Calculated properties

Cu3Ag3Sn2 [P4mm, No. 99], -1.5% biaxial strain parallel to (001)
functional: r2SCAN+D3(BJ)-ATM
calculated E_gap: 0.0 eV

SrCdBiF [P4/nmm, No. 129]
functional: SevenNet-l3i5 (machine-learned potential)
remark: doubtful: it relaxed to a cell whose proportions differ from the given one's by over 8%
Voigt–Reuss–Hill shear modulus: 5.75 GPa
polycrystalline Young's modulus (Hill): 16.54 GPa
elastic stiffness coefficient c11: 79.95 GPa
elastic stiffness coefficient c12: 35.43 GPa
elastic stiffness coefficient c13: 33.90 GPa
elastic stiffness coefficient c33: 51.23 GPa

Mg4In2SbAs [P4/mmm, No. 123]
functional: LAK
remark: doubtful
mean density of states in a window of roughly ±0.2 eV centred on EF: 0.395 states/eV per atom

MgZnO2 [P3m1, No. 156], under biaxial strain of +2% in the (10-10) plane, other dimensions fixed
functional: GLLB-SC
me*: 0.32 m_e

InMnO3 [P63/mmc], -2.4% biaxial strain in the (0001) plane, other dimensions held
functional: TPSS
remark: not the ground state
magnetic moment: 0.7 μB/atom

cubic Mg2Sn
functional: r2SCAN
remark: without LO-TO splitting
highest-frequency Γ mode without LO–TO splitting: 218 cm-1
expt.: highest zone-centre phonon 221 cm⁻¹ (antifluorite, ceramic, 300 K, Raman spectroscopy)

PtIr3GeSi3 [Pm], +0.8% uniaxial strain along [010]
functional: MACE-MPA-0 (machine-learned potential)
strain energy per atom: 0.386 meV atom⁻¹
axial stress under uniaxial loading (tensile positive): 1.025 GPa

Na6SiWO8 [P2, No. 3], -0.5% biaxial strain parallel to (100)
functional: r2SCAN
remark: doubtful
hole effective mass (harmonic mean over directions): 3.200 m_e

Sr2In2GaPb [P3m1]
functional: optB88-vdW
remark: doubtful: it includes the strain energy of another functional's geometry
formation enthalpy: -0.5 eV atom⁻¹

W3MoSe8 [Pmm2, No. 25], uniaxial ε_[010] = +3.6%, ε⊥ = 0
functional: GFN1-xTB (tight binding)
strain energy per atom: 4.717 meV atom⁻¹
axial stress under uniaxial loading (tensile positive): 1.945 GPa

BiNbSe4 [Cmmm, No. 65]
functional: rSCAN
remark: doubtful: it includes the strain energy of another functional's geometry
formation enthalpy: -0.4 eV atom⁻¹

Mo3ReS8 [P-6m2, No. 187], +1% strain applied along the [11-20] axis
functional: PBE+D3(BJ)
mean density of states in a window of roughly ±0.4 eV centred on EF: 0.258 states/eV per atom
strain energy per atom: 0.895 meV atom⁻¹
axial stress under uniaxial loading (tensile positive): 1.645 GPa

Ga6N5P [Cm, No. 8], under biaxial strain of +3% in the (001) plane, other dimensions fixed
functional: LDA
calculated E_gap: 0.0 eV

V2SnGe [Pmmm, No. 47], at 4 GPa
functional: PBEsol
longest V–neighbour distance in the first coordination sphere: 3.009 Å
volume strain εV: -2.684 %

Pb3Zr2TiO9 [Amm2]
functional: LAK
me*: 2.40 m_e

MgHg5S6 [P3m1, No. 156]
functional: BLYP+D3
formation enthalpy: -0.6 eV atom⁻¹